Calculated properties

With WC, we obtain for SrHCl (P4/nmm) a calculated band gap of 4.04 eV. Calculations on the (100) surface of WTa (Cmmm) (12.8 Å film) with DFT (PBE) yield a calculated band gap of 0.00 eV. Calculations on InAlO3 (Cm, monoclinic) with rSCAN yield a calculated band gap of 2.18 eV. With PBE0@PBE, we obtain for the CsI3(010) surface (Pnma, orthorhombic) (6.8 Å thick film) a calculated band gap of 3.52 eV. Experimentally, bulk CsI3 (Pnma) has a band gap of 1.79 eV (single crystal). With hybrid DFT (HSE06), we obtain for a sheet of WMo2S4Se2 a calculated band gap of 2.29 eV. With DFT (PBEsol), we obtain for a (001) film of TiSi2 (thickness ≈ 9 Å) a calculated band gap of 0.00 eV. With revPBE+D3, we obtain for Ga2InAsSb2 (P3m1, trigonal) a calculated band gap of 0.00 eV. With DFT (PBE), we obtain for cubic CsPbBr3 (Pm-3m, cubic) a calculated band gap of 1.78 eV.